## A15 Mo3Si
optB88-vdW results
mean atomic volume: 15 Å³ per atom
experiment: volume 14.58 Å³/atom (diffraction)

## GdCd4O(BO3)3 [Cm], on the r2SCAN structure
r2SCANh results
calculated band gap: 3.5 eV